Zn₂ZrTiN₄ (Pc, monoclinic) was studied in HSE06+D3, where its formation enthalpy equals -1.0 eV/atom.
YSI (R3̄m, rhombohedral) was studied in HSE06+D3, where its formation enthalpy equals -2.1 eV/atom.
Within r2SCAN+rVV10, Rb₃Cu₃As₂ (I4̄3m, cubic) is found to have a formation enthalpy of -0.2 eV/atom.
BaRh₂B₂ (Fddd, orthorhombic) was studied in r2SCAN meta-GGA, where its formation enthalpy equals -0.5 eV/atom.
Within r2SCAN+rVV10, InSnF₇ (P2₁, monoclinic) is found to have a formation enthalpy of -2.8 eV/atom.
Within DFT (PBE), AcPd2In3 (Cmcm) is found to have a formation enthalpy of -0.6 eV/atom.
Within r2SCAN meta-GGA, In3Zr4N3 (P-6m2) (no spin) is found to have a formation enthalpy of -1.2 eV/atom.
NpHg₂Cd₂ (C2/m, monoclinic) was studied in r2SCAN meta-GGA, where its formation enthalpy equals -0.2 eV/atom.
Within r2SCAN meta-GGA, Np₃Sn₅Si₂ (Cmmm, orthorhombic) is found to have a formation enthalpy of -0.4 eV/atom.
ThAu2Ga2 (I4/mmm) was studied in DFT (PBE), where its formation enthalpy equals -0.6 eV/atom.
Within r2SCAN+rVV10, Li₃AlTe₃ (C222₁, orthorhombic) is found to have a formation enthalpy of -0.9 eV/atom.
Within r2SCAN meta-GGA, rocksalt lithium chloride (Fm3̄m, cubic) is found to have a formation enthalpy of -2.1 eV/atom. In experiments on it, the formation enthalpy is -409 kJ/mol, or -2.12 eV/atom (298 K, thermochemical tables).
TbNi₂B₆ (Cmmm, orthorhombic) was studied in r2SCAN meta-GGA, where its formation enthalpy equals -0.4 eV/atom.
Within r2SCAN meta-GGA, HfPt₅ (P6̄2m, hexagonal) is found to have a formation enthalpy of -0.7 eV/atom.
Within DFT (PBE), ThUGaAl3 (R3m) is found to have a formation enthalpy of -0.3 eV/atom.
Within r2SCAN+rVV10, Ca₃LaBi₃ (R3c, rhombohedral) is found to have a formation enthalpy of -1.1 eV/atom.